Simulation summary

Crystal & Space group & System & Method & Remark & Result & measured \\
\hline
CdSbAs & P3m1 & - & optB86b-vdW & - & density of states within about 0.2 eV of the Fermi level 0.389 states/eV per atom; mean Fermi velocity 8.054 10⁵ m/s & - \\
FeC$_{2}$N$_{2}$S$_{2}$ & C2/m & uniaxial [100] strain of -1.5% & HISS & not the ground state & largest spin moment on one atom 3.484 μB & unstrained FeC2N2S2 (C2/m): ordered moment = 4.95 μB (for Fe, 10 K, neutron powder diffraction) \\
Mn$_{7}$S$_{3}$Te$_{4}$ & Imm2 & - & PBEsol & not the ground state & magnetic moment 2.37 μB per atom & - \\
CoPt$_{2}$Al$_{4}$ intermetallic & R$\bar{3}$m & +2.4% equibiaxial strain in (0001) & r2SCAN & - & strain normal to the (0001) plane -1.580 % & - \\
SrZnCl4 & I41/a & - & PET-MAD-S 1.6 (machine-learned potential) & - & formation energy -2.14 eV per atom & - \\
rubidium gallium bromide (RbGaBr$_{3}$) & C2/m & - & r2SCAN & - & volume 37.1 Å³ per atom & - \\
ordered Cd$_{0.25}$Hg$_{0.75}$Se$_{0.75}$Te$_{0.25}$ & Cm & - & PBEsol & - & volume 30.1 Å³ per atom & - \\
GaSF & R3m & at 6 GPa & LDA & without LO-TO splitting & highest zone-center phonon 616 cm⁻¹ & - \\
Cd$_{2}$SnPbPSb$_{3}$ & P1 & - & PET-OMAD-S (machine-learned potential) & - & formation energy 0.07 eV per atom & - \\
Ta2O5 & Pmmn & +3% uniaxial strain along [010] & r2SCAN & - & lowest optical phonon at the zone centre (negative if imaginary) 15.89 cm⁻¹; mean lattice thermal conductivity at 300 K 10.10 W/(m K); mean lattice thermal conductivity at 300 K with a single isotope of each element 10.11 W/(m K) & Ta2O5 (phase not stated): thermal conductivity = 0.2 W/(m K) (thin film coating, photothermal displacement) \\
cesium rubidium arsenide (CsRb$_{2}$As) & Fm$\bar{3}$m & - & PBEsol+D3(BJ) & - & lowest optical phonon at the zone centre (negative if imaginary) 60.82 cm⁻¹ & - \\
La$_{2}$Ge$_{2}$Se & R$\bar{3}$m & at 8 GPa & LDA & without LO-TO splitting & highest zone-center phonon 236 cm⁻¹ & - \\
NbTiMoS6 & P3m1 & - & PBEsol & doubtful: it includes the strain energy of another functional's geometry & formation energy -1.16 eV per atom & - \\
Ba$_{2}$Sc$_{2}$P$_{2}$O & I4/mmm & - & PBEsol & - & volume 26.3 Å³ per atom & - \\
ordered HgS$_{0.6}$Se$_{0.2}$Te$_{0.2}$ & R3m & - & r2SCAN & without LO-TO splitting & highest zone-center phonon 269 cm⁻¹ & - \\
copper molybdenum bromide (Cu$_{2}$MoBr$_{6}$) & R$\bar{3}$ & +2.4% biaxial strain in (0001), no Poisson relaxation & PBEsol+DMFT & - & computed band gap 0.00 eV & - \\
zincblende cadmium(II) sulfide & F$\bar{4}$3m & - & PBEsol & - & volume 24.7 Å³ per atom & volume = 24.81 Å³/atom (diffraction) \\
TiTaGaAl intermetallic & Pmmm & - & HSE06 & - & lowest optical phonon at the zone centre (negative if imaginary) 152.0 cm⁻¹ & - \\
HfIr$_{2}$Ga intermetallic & I4/mmm & - & r2SCAN & - & computed band gap 0.00 eV & - \\
ordered In$_{0.5}$Ga$_{0.5}$S & R3m & uniaxial [0001] strain of -1% & LDA & - & energy relative to the unstrained cell 0.274 meV/atom; uniaxial stress, positive in tension -0.406 GPa & - \\
Al4PAs3 & C2/m & - & HSE06 & - & formation energy -0.30 eV per atom & - \\
Au3AlGa2O6 & C2/m & on the lattice of Ag3AlGa2O6 & PBEsol & without LO-TO splitting & highest zone-center phonon 671 cm⁻¹ & - \\
Ti$_{3}$Zn$_{2}$NiInAl$_{2}$ & Amm2 & - & SevenNet-l3i5 (machine-learned potential) & - & lowest optical phonon at the zone centre (negative if imaginary) 103.6 cm⁻¹ & - \\
NiAu4Cu & P4/mmm & - & r2SCAN & without LO-TO splitting & highest zone-center phonon 211 cm⁻¹ & - \\